{"formula": "K2CrO2", "sg": "P-3m1", "xc": "r2SCAN+rVV10", "energy of formation [eV per atom]": -1.28}
{"formula": "Zn₂CdO₃", "sg": "Immm, no. 71", "xc": "AM05", "remark": "doubtful: it includes the strain energy of another functional's geometry", "energy of formation [eV per atom]": -1.11}
{"formula": "rock-salt aluminium nitride", "case": "+0.5% biaxial strain in the (001) plane", "xc": "r2SCAN", "volume [Å³ per atom]": 8.3, "measured": "unstrained AlN (P63mc): volume 10.43 Å³/atom (diffraction)"}
{"formula": "GeBiTe₂Se", "sg": "C2, no. 5", "case": "+1% biaxial strain in the (001) plane", "xc": "PET-OMat-S+D3(BJ) (machine-learned potential)", "volume [Å³ per atom]": 31.2}
{"formula": "HRhO₂", "sg": "Pmn2₁, no. 31", "xc": "HSE06+D3(BJ)", "remark": "without LO-TO splitting", "top optical phonon [cm⁻¹]": 3758}
{"formula": "CaZr2SeO8", "sg": "Cmmm", "case": "on the lattice of CaZr2TeO8", "xc": "r2SCAN", "lowest optical phonon at the zone centre (negative if imaginary) [cm⁻¹]": 82.23}
{"formula": "Ga₄AlP₂Bi₂Sb", "sg": "Cm, no. 8", "xc": "HSE12s", "mean electron mass [electron masses]": 0.04}
{"formula": "VPd₂Cu", "sg": "P4/mmm, no. 123", "xc": "vdW-DF3-opt1", "elastic Debye temperature [K]": 383.5}
{"formula": "Rb₂K₂Ag₂AsP", "sg": "Pm, no. 6", "xc": "HSE06", "density [g/cm³]": 3.796, "mean distance to the nearest neighbour [Å]": 2.962, "lattice constant a [Å]": 6.368, "lattice constant b [Å]": 6.138, "lattice constant c [Å]": 6.601, "β of the conventional cell [°]": 104.6}
{"formula": "zinc metavanadate", "sg": "C2, no. 5", "xc": "PBEsol", "remark": "doubtful", "lattice constant a [Å]": 9.893, "longest distance from Zn to its first shell of neighbours [Å]": 1.955}
{"formula": "CuAu-I ordered In₀.₅Ga₀.₅As", "sg": "P-4m2, no. 115", "case": "+2% uniaxial strain along [001]", "xc": "r2SCAN", "mean lattice thermal conductivity at 300 K [W/(m K)]": 20.98, "lattice thermal conductivity across the c axis at 300 K [W/(m K)]": 21.55, "lattice thermal conductivity along the c axis at 300 K [W/(m K)]": 19.84, "mean lattice thermal conductivity at 300 K with a single isotope of each element [W/(m K)]": 21.10, "measured": "unstrained In0.5Ga0.5As (alloy, F-43m): thermal conductivity 5 W/(m K) (polycrystal, lattice part, minimum of the alloy series)"}
{"formula": "BeCu₂Cl₄", "sg": "I-42m, no. 121", "case": "at 16 GPa", "xc": "r2SCAN+rVV10", "volume [Å³ per atom]": 15.2}
{"formula": "TiAgF₆", "sg": "P-1, no. 2", "xc": "HSE06", "volume [Å³ per atom]": 15.7, "measured": "volume 14.10 Å³/atom (diffraction)"}
{"formula": "Hf2ZrTe3H6", "sg": "Cm", "xc": "PET-OMAD-S (machine-learned potential)", "energy of formation [eV per atom]": -0.62}
{"formula": "Nb2CrFe", "sg": "Fm-3m", "xc": "PBEsol", "remark": "doubtful", "mean Fermi velocity [10⁵ m/s]": 2.756}
{"formula": "Mg2ZnO3", "sg": "I4/mmm", "case": "-2.4% uniaxial strain along [110]", "xc": "PBEsol", "volume [Å³ per atom]": 9.4}
{"formula": "Sn₂Pb₃Se₂Te₃", "sg": "R3m, no. 160", "xc": "GW (G0W0@r2SCAN)", "calculated band gap [eV]": 0.55}
{"formula": "Ca₂PtNi₃", "sg": "R-3m, no. 166", "xc": "r2SCAN", "density of states within about 0.2 eV of the Fermi level [states/eV per atom]": 0.840, "Drude plasma energy (mean over directions) [eV]": 3.640, "Drude plasma energy (in the basal plane) [eV]": 3.473, "Drude plasma energy (along c) [eV]": 3.952, "resistivity times mean free path, ρλ (mean over directions) [10⁻¹⁶ Ω m²]": 11.47, "resistivity times mean free path, ρλ (in the basal plane) [10⁻¹⁶ Ω m²]": 12.32}
{"formula": "SbGaO₃", "sg": "Pcca, no. 54", "xc": "r2SCAN", "energy of formation [eV per atom]": -1.68}
{"formula": "Sn₃S₅Te", "sg": "P3m1, no. 156", "case": "on the lattice of Zr3S5Te", "xc": "r2SCAN+rVV10", "remark": "without LO-TO splitting", "top optical phonon [cm⁻¹]": 346}
{"formula": "ordered LaAl₀.₂₅Ga₀.₇₅", "sg": "Cm, no. 8", "case": "-1% biaxial strain in the (001) plane", "xc": "PBEsol", "volume [Å³ per atom]": 26.5}
{"formula": "FeRhPt₄", "sg": "Amm2, no. 38", "xc": "PBEsol", "volume [Å³ per atom]": 14.4}
{"formula": "TiPtAl", "sg": "P63/mmc", "xc": "PBEsol", "density of states within about 0.2 eV of the Fermi level [states/eV per atom]": 0.670}
{"formula": "TiNbCAs", "sg": "P-6m2, no. 187", "xc": "PBEsol", "energy of formation [eV per atom]": -0.90}